Simulation summary

DFT-PBE gives Ge4SSeTe2(010) surface (Cm, No. 8) (6.0 Å thin film) (remark: doubtful: it includes the strain energy of another functional's geometry) a surface energy of 0.31 J/m². rev-vdW-DF2 predicts that an isolated sheet of In2TeSe (Pmn21, No. 31) (1L) has an electron affinity of 4.48 eV. DFT (LDA) gives cadmium incorporated on the lead sublattice (Cd_Pb) in Sn2PbAu2Mg (R3m, No. 160) (sublattice concentration 1/4) a density of states within about 0.4 eV of the Fermi level of 0.384 states/eV per atom. PBE+D3(BJ) predicts that an isolated sheet of PtO2 (platinum dioxide) (P63mc, No. 186) (N = 3 layers) has a mean distance to the nearest neighbour of 2.046 Å, a height between the outermost atoms of 10.42 Å and a mean spacing of the layers of 4.263 Å. DFT-PBEsol gives germanium incorporated on the beryllium sublattice (Ge_Be) in NiBe4Si (F-43m, No. 216) (sublattice concentration 1/16) a lattice constant a of 6.063 Å, a mean distance from the doped site to its 6 nearest neighbours of 2.204 Å and a change in volume per atom of 6.695 %. mBJ gives Si substituting for Sb in Al4PAs2Sb (R3m) (1 in 4) (remark: doubtful: the moment doesn't fit the electron count, so bands are partly filled on this k-mesh) a net spin moment of the cell of 0.555 μB and a largest spin moment on one atom of 0.059 μB. DFT-PBEsol predicts that an isolated sheet of GaTiCl6 has an electron affinity of 5.22 eV. DFT-PBE predicts that the (11-20) surface of TiSiC2 (P63mc) (8.1 Å film) has an electron affinity of 3.62 eV. DFT (r2SCAN) gives zinc incorporated on the copper sublattice (Zn_Cu) in Cu2LaSi2 (I4/mmm, No. 139) (sublattice concentration 1/10) a substitution energy of 0.10 eV. PBE+U gives the (10-10) surface of Cu2InGaO4 (P-3m1) (13.6 Å film) (remark: doubtful: it includes the strain energy of another functional's geometry) a surface energy of 0.38 J/m². HSE03 gives Ba2LaTaO6 (R-3) a calculated widest gap near the Fermi level of 4.932 eV and a calculated gap between filled and empty levels of 4.932 eV. DFT-PBE predicts that Ba2CuO3 (Immm) has a density of states within about 0.2 eV of the Fermi level of 0.117 states/eV per atom. hybrid DFT (HSE06) predicts that Ca2InN (Cmcm) has a calculated band gap of 0.00 eV. In the lab, Ca2InN (Cmcm) shows a band gap of 0 eV (a metal, no gap). DFT-PBEsol gives CoMoTa2(110) surface (Fm-3m, No. 225) (6.6 Å thin film) a work function of 4.71 eV. hybrid DFT (HSE06) predicts that a (001)-cut slab of InCl (indium(I) chloride) (around 9 Å in thickness) has an electron affinity of 3.11 eV. PBE0@PBE gives an isolated sheet of Bi2Sb4Se6Te3 (C2/m, No. 12) (1L) an ionization potential of 6.03 eV. PBE0@PBE predicts that wurtzite aluminum antimonide (P63mc, No. 186) has a calculated band gap of 2.26 eV. Experimentally, AlSb (sphalerite, F-43m) has a band gap of 1.6 eV (298 K). DFT (LDA) gives oxygen incorporated on the nitrogen sublattice (O_N) (site 2 of 4) in Zn2Ca3BaN4 (Amm2, No. 38) (sublattice concentration 1/12) (remark: doubtful: it includes the strain energy of another functional's geometry) a substitution energy of -2.77 eV. DFT-PBE predicts that a (001)-cut slab of Al2Cu2Pt (thickness ≈ 13 Å, indexed as {110} in the underlying tetragonal cell, Ni substituted for the outermost Cu) has a mean distance to the nearest neighbour of 2.475 Å, a height between the outermost atoms of 11.65 Å and a distance from a replaced site to the nearest atom of the rest of the film of 2.337 Å. DFT-PBEsol predicts that MoSiC2 (P63mc, No. 186) has a density of states within about 0.2 eV of the Fermi level of 0.351 states/eV per atom. DFT-PBE predicts that a neutral vacant silicon site (Va_Si) (5-fold site) in In4BaSi3 (P4/mmm, No. 123) (supercell of 32 atoms) has a mean outward shift of the defect site's first shell of neighbours of 0.165 Å and a largest shift of a host atom of 0.165 Å. r2SCAN+D4 predicts that the (110) surface of B2 KCl (Pm-3m) (13.2 Å film) has an ionization potential of 5.84 eV. In experiments on KCl (Fm-3m), the ionisation energy is 8.72 eV (photoelectric threshold). PET-OMat-S (machine-learned potential) gives RuNaO2 (R-3m, No. 166) a volume of 11.1 Å³ per atom. As measured, it has a volume of 10.84 Å³/atom (diffraction). DFT-PBEsol gives ZnMg4O5(100) surface (C2/m, No. 12) (12.9 Å thin film) an ionization potential of 4.31 eV.